DFT results

When cubic Cu4CoTa (F-43m, #216) (using the TaIrCu4 cell parameters) is calculated with PET-OMat-S (machine-learned potential), the minimum optical phonon frequency ω_min at the Γ point (imaginary modes negative) is 76.10 cm^-1. We ran PET-OMat-S (machine-learned potential) on B19 PtTi (+4.5% axial strain along [001] at fixed cross-section) and found that its minimum optical phonon frequency ω_min at the Γ point (imaginary modes negative) is 55.92 cm^-1. We ran hybrid DFT (HSE06) on rhombohedral ordered W0.5Mo0.5O3 (R3m, #160) and found that its minimum optical phonon frequency ω_min at the Γ point (imaginary modes negative) is 27.63 cm^-1. When monoclinic Cu2RbCs3P2 (Pm, #6) is calculated with DFT (PBEsol), the minimum optical phonon frequency ω_min at the Γ point (imaginary modes negative) is 38.11 cm^-1. When tetragonal Na2Cs2OIBr (I4mm, #107) is calculated with DFT (r2SCAN), the minimum optical phonon frequency ω_min at the Γ point (imaginary modes negative) is 32.66 cm^-1, the average high-frequency dielectric constant is 3.031, the isotropically averaged refractive index n(λ → ∞) is 1.741 and the optical anisotropy Δn (ne − no) is 0.089. We ran SevenNet-0 (machine-learned potential) on orthorhombic Ni2Nb (Cmcm, #63) (+1.6% equibiaxial strain in (001), other strain components zero) and found that its minimum optical phonon frequency ω_min at the Γ point (imaginary modes negative) is 95.15 cm^-1. When MoCo (P4/mmm) (+2% biaxial strain in the (001) plane) is calculated with BEEF-vdW, the minimum optical phonon frequency ω_min at the Γ point (imaginary modes negative) is 167.4 cm^-1. We ran DFT (PBEsol) on cubic SnNiRhHf (F-43m, #216) and found that its minimum optical phonon frequency ω_min at the Γ point (imaginary modes negative) is 76.54 cm^-1. We ran DFT (r2SCAN) on CuCrSe2 (R3m) and found that its minimum optical phonon frequency ω_min at the Γ point (imaginary modes negative) is 76.08 cm^-1. When orthorhombic Al2Ga2P3Sb (Amm2, #38) is calculated with DFT (r2SCAN), the minimum optical phonon frequency ω_min at the Γ point (imaginary modes negative) is 57.89 cm^-1, the average κL at room temperature is 27.32 W/(m·K) and the average κL at room temperature (isotopically pure) is 28.00 W/(m·K). When orthorhombic MoS3 (Imma, #74) is calculated with DFT (r2SCAN), the minimum optical phonon frequency ω_min at the Γ point (imaginary modes negative) is -171.6 cm^-1. We ran DFT (r2SCAN) on trigonal Ni3Ca2 (P-3m1, #164) and found that its minimum optical phonon frequency ω_min at the Γ point (imaginary modes negative) is 81.60 cm^-1. We ran DFT (LDA) on orthorhombic TlRb2I3 (Immm, #71) and found that its minimum optical phonon frequency ω_min at the Γ point (imaginary modes negative) is 23.53 cm^-1, its average high-frequency dielectric constant is 3.981 and its isotropically averaged refractive index n(λ → ∞) is 1.995. We ran MACE-MPA-0 (machine-learned potential) on tetragonal InSc2YN4 (P4/mmm, #123) (biaxially strained by +2% in the (001) plane) and found that its minimum optical phonon frequency ω_min at the Γ point (imaginary modes negative) is -128.2 cm^-1. When rhombohedral Pb3Si2 (R-3m, #166) is calculated with PET-OMat-S (machine-learned potential), the minimum optical phonon frequency ω_min at the Γ point (imaginary modes negative) is 13.62 cm^-1. We ran DFT (r2SCAN) on baddeleyite-type TiO2 (P2_1/c, #14) and found that its minimum optical phonon frequency ω_min at the Γ point (imaginary modes negative) is 132.8 cm^-1, its average high-frequency dielectric constant is 6.899 and its isotropically averaged refractive index n(λ → ∞) is 2.627. Experimentally, TiO2 (P42/mnm) has an electronic permittivity of 6.34 (average over crystal directions). Experimentally, TiO2 (phase not stated) has a refractive index of 2.71 (polymorph). We ran DFT (r2SCAN) on BaMgHg2Al2 (P-3m1) and found that its minimum optical phonon frequency ω_min at the Γ point (imaginary modes negative) is 35.19 cm^-1. When BiSb3 (R-3m) is calculated with optB88-vdW, the minimum optical phonon frequency ω_min at the Γ point (imaginary modes negative) is 35.95 cm^-1. We ran DFT (r2SCAN) on MgCd2Te3 (Cmc21) and found that its minimum optical phonon frequency ω_min at the Γ point (imaginary modes negative) is 31.23 cm^-1. We ran HISS on tetragonal VRuHfSi2 (I-4m2, #119) (remark: doubtful) and found that its minimum optical phonon frequency ω_min at the Γ point (imaginary modes negative) is 124.1 cm^-1. We ran MACE-MPA-0 (machine-learned potential) on CsSnFBr2 (P21/m) (at 1.5 GPa) and found that its minimum optical phonon frequency ω_min at the Γ point (imaginary modes negative) is 31.27 cm^-1. When rhombohedral GeGa2Te4 (R-3m, #166) is calculated with DFT (LDA), the minimum optical phonon frequency ω_min at the Γ point (imaginary modes negative) is -38.57 cm^-1. When tetragonal GaAsS4 (I-4, #82) is calculated with DFT (PBEsol), the minimum optical phonon frequency ω_min at the Γ point (imaginary modes negative) is 80.08 cm^-1, the average high-frequency dielectric constant is 6.407, the average κL at room temperature is 3.161 W/(m·K), the κ_lat ⊥ c at room temperature is 2.592 W/(m·K), the κL,c(300 K) is 4.299 W/(m·K) and the average κL at room temperature (isotopically pure) is 3.178 W/(m·K). When cubic In4AsBi3 (P-43m, #215) is calculated with SevenNet-0 (machine-learned potential), the minimum optical phonon frequency ω_min at the Γ point (imaginary modes negative) is 37.79 cm^-1.